GdCu4Al8 (I4/mmm): calculated and measured properties

Lattice constant c. Calculations give 5.122 Å with PBE+U. Experiment gives 5.148 Å (single crystal) and 5.146 Å (CeMn4Al8 type).

Lattice constant a. Calculations give 8.863 Å with PBE+U. In the lab it is 8.748 Å (CeMn4Al8 type) and 8.751 Å (single crystal).